According to DFT (PBEsol), tetragonal KCl2F (space group #123) has a ΔEf of -1.43 eV atom⁻¹. According to DFT (r2SCAN), NaAsTe2 (space group R3m) has an electron effective mass of 0.13 mₑ. At the r2SCAN-L level, tetragonal Zr2Pd (space group #139) (cell parameters taken from Ti2Pd) shows a density of states N(E) averaged over approximately EF ± 0.2 eV of 0.616 states/eV per atom and a mean Fermi velocity ⟨vF⟩ of 4.409 10⁵ m/s. At the r2SCAN+D4 level, BSiPN4 (space group R3) (+1.5% biaxial strain in the (10-10) plane) shows an E_strained − E_unstrained of 7.829 meV atom⁻¹ and an average of the two in-plane principal stresses (tension taken as positive) of 7.069 GPa. At the DFT (PBEsol) level, cubic Mo6PtAg (space group #200) shows a bulk modulus B of 268 GPa. At the DFT (PBEsol) level, tetragonal TaCoAl5 (space group #123) shows an elastic tensor component C33 of 257.1 GPa, an elastic tensor component C44 of 75.75 GPa, an isotropic Poisson ratio (VRH) of 0.260, an aggregate compressional wave velocity VP of 6.338 km s⁻¹, a transverse sound velocity vt of the polycrystalline aggregate of 3.610 km s⁻¹ and an elastic-constant Debye temperature TD of 483.4 K. At the DFT (PBEsol) level, hexagonal Zr6Ga2Al (space group #189) shows a ΔEf of -0.40 eV atom⁻¹. According to DFT-LDA, orthorhombic RbNa2H3 (space group #71) (remark: without LO-TO splitting) has an ω_max(Γ) of 942 1/cm. According to PET-MAD-S 1.6 (machine-learned potential), rhombohedral CaSnTe2 (space group #166) has an elastic tensor component C44 of 36.38 GPa, an isotropic Poisson ratio (VRH) of 0.230, an aggregate compressional wave velocity VP of 3.731 km s⁻¹, a transverse sound velocity vt of the polycrystalline aggregate of 2.208 km s⁻¹ and an elastic-constant Debye temperature TD of 227.7 K. According to DFT (r2SCAN), BaPdAgCd (space group R3m) (on the lattice of BaPdAgIn) has a density of states N(E) averaged over approximately EF ± 0.2 eV of 0.422 states/eV per atom, a mean Fermi velocity ⟨vF⟩ of 6.171 10⁵ m/s, a directionally averaged bare plasma frequency of 4.486 eV, an unscreened plasma energy in the basal plane of 5.069 eV, a Drude plasma frequency for light polarized along c of 2.997 eV and an orientation-averaged ρλ product of 18.70 10⁻¹⁶ Ω m². Measurements on unstrained AgInTe2 (I-42d) find a highest zone-centre phonon of 168 cm⁻¹ (far-infrared reflectivity). According to DFT (PBEsol), chalcopyrite AgInTe2 (-2.4% (100) biaxial strain) (remark: without LO-TO splitting) has an ω_max(Γ) of 170 1/cm. At the PET-OMat-S (machine-learned potential) level, cubic Zr6GaSb (space group #200) shows an aggregate compressional wave velocity VP of 4.498 km s⁻¹, a transverse sound velocity vt of the polycrystalline aggregate of 2.264 km s⁻¹ and an elastic-constant Debye temperature TD of 271.5 K.